Formula  Symmetry  Case  Theory  Remark  Result  observed
PbCd3Se2S2  C2  -  r²SCAN  without LO-TO splitting  highest zone-center phonon 284 cm⁻¹  -
ordered Al₀.₂₅Ga₀.₇₅N  I4̄2m  -  HSE12  -  computed band gap 4.04 eV  Al0.25Ga0.75N (alloy, P63mc): band gap = 3.95 eV (film, 106 nm, 300 K, spectroscopic ellipsometry)
Sr₃Ca₃Pt₃Ag₂Au  C2  -  r2SCAN+SOC  -  volume 26.2 Å³ per atom  -
CuSnO₂  P6₃/mmc  -  HSE  -  largest spin moment on one atom 0.823 μB  -
ordered GaTe₀.₅S₀.₅  P6₃mc  at 4 GPa  vdW-DF3-opt1  without LO-TO splitting  highest zone-center phonon 325 cm⁻¹  -
KNaYScTe₄  P2/m  -  r²SCAN  -  lowest optical phonon at the zone centre (negative if imaginary) 55.15 cm⁻¹  -
CdHg₃Se₂STe  Cm  -  PET-MAD-S 1.6 (machine-learned potential)  -  bulk modulus 46 GPa  -
CaPdGa₂Ge  I4mm  -  HSE03  -  density of states within about 0.2 eV of the Fermi level 0.210 states/eV per atom; shear modulus (Hill average) 36.57 GPa; Young's modulus (Hill average) 95.05 GPa; elastic constant C11 116.1 GPa; elastic constant C12 50.27 GPa; elastic constant C13 58.59 GPa  -
Ag₃TeO₄F  P4̄3m  -  HISS  -  computed smallest direct gap 3.086 eV; elastic constant C11 59.77 GPa; elastic constant C12 58.31 GPa; elastic constant C44 -6.54 GPa  -
InHCl₂  R3̄m  -  GGA-PBEsol  -  volume 31.1 Å³ per atom  -
TiIrAg2  P4/mmm  -  HSE  -  magnetic moment 0.27 μB per atom  -
CoNiCuAl2  P3m1  -  r²SCAN  -  density of states within about 0.2 eV of the Fermi level 0.541 states/eV per atom  -
Tl₂BaPtO₄  I4̄m2  -  r²SCAN  -  volume 17.7 Å³ per atom  -
Sr₄Sn₂TeSe₅  C2/m  -  GGA-PBEsol  -  formation energy -1.43 eV per atom  -
TaMoAs2  Imm2  -1% biaxial strain in the (100) plane  r²SCAN  -  volume 16.6 Å³ per atom  -
LaScNi2Sn2  P-3m1  at 2 GPa  r2SCAN+SOC  -  volume 20.5 Å³ per atom  -
La₂Hf₂O₅Se₂  I4/mmm  -  MACE-MPA-0 (machine-learned potential)  -  volume 18.9 Å³ per atom  -
LuNiGa  P6̄m2  -  optPBE-vdW  -  density of states within about 0.2 eV of the Fermi level 0.705 states/eV per atom; mean Fermi velocity 4.612 10⁵ m/s  -
RuAl₃  Cmcm  -  GGA-PBEsol  -  computed band gap 0.00 eV  -
Sr2Zn3O5  Immm  -  GGA-PBEsol  -  electron effective mass 0.28 electron masses  -
silicon(IV) sulfide  P2₁/c  -  r2SCAN+D3(BJ)  -  lattice constant a 6.191 Å; lattice constant b 7.801 Å; lattice constant c 5.840 Å; density 2.237 g/cm³; mean distance to the nearest neighbour 2.128 Å; β of the conventional cell 103.9 °  SiS2 (orthorhombic, Ibam): density = 2.02 g/cm³
BaPtGa  P6₃/mmc  -  GGA-PBEsol  -  bulk modulus 63 GPa  -
L21 ZrCu₂In  -  at 8 GPa  PET-OMAD-S (machine-learned potential)  -  longitudinal speed of sound in a polycrystal 5.065 km/s; transverse speed of sound in a polycrystal 2.529 km/s; elastic Debye temperature 342.1 K  -
InN  F-43m  -1.5% biaxial strain in the (110) plane  GGA-PBEsol  -  energy relative to the unstrained cell 5.247 meV/atom; mean in-plane stress, positive in tension -3.629 GPa  -